Calculated properties

Cu2LaAsP (space group Cmmm, No. 65) by PET-OMat-S (machine-learned potential) => volume per atom 18.0 Å³/atom
Al4Cu5Pt (space group P3m1, No. 156), -3.6% (0001) biaxial strain, out-of-plane dimension fixed by r2SCAN => density of states within about 0.2 eV of the Fermi energy 0.280 states/eV per atom, E_strained − E_unstrained 41.21 meV atom⁻¹, average in-plane stress (σxx + σyy)/2 (tensile > 0) -14.94 GPa
Hg4CdTe5 (space group I-4, No. 82) by PET-OMAD-S (machine-learned potential) => formation energy per atom -0.18 eV atom⁻¹
IrMnZrGe (space group F-43m, No. 216) by HISS => me* 0.67 m₀
Pd10SeS7 (space group P1, No. 1) by r2SCAN => a-axis lattice constant 4.475 Å, lattice constant b 6.493 Å, unit-cell edge length c 10.83 Å, calculated density 7.388 g/cm^3, mean nearest-neighbor separation 2.348 Å, distance from palladium to the closest atom in its first coordination shell 2.323 Å
bismuth sulfide (space group Pccn, No. 56) by r2SCAN (remark: doubtful) => me* 0.36 m₀; vs measured: Bi2S3 (Pnma): electron mass = 0.76 m_e (polycrystal, 3.4e+19 carriers per cm³, 295 K)
C5H5FIN (space group P2_1/m, No. 11) by LDA => calculated lowest direct bandgap 1.871 eV
Ca5Pb4Al (space group P4/mmm), at 2 GPa by WC => density of states within about 0.2 eV of the Fermi energy 0.386 states/eV per atom
Zr3TiS4Se4 (space group P3m1, No. 156), -0.5% [1-100] uniaxial strain by r2SCAN+D3(BJ) => E_strained − E_unstrained 0.256 meV atom⁻¹, σ (uniaxial, tension positive) -0.627 GPa
AlIrF6 (space group R-3, No. 148) by HSE06 => volume per atom 11.8 Å³/atom
Al2Ga2Sc3N7 (space group R3m, No. 160) by r2SCAN+D3(BJ)-ATM => me* 0.45 m₀
CrB-type niobium monoboride, +1% [100] uniaxial strain by PET-OMAD-S (machine-learned potential) => E_strained − E_unstrained 1.204 meV atom⁻¹, σ (uniaxial, tension positive) 3.476 GPa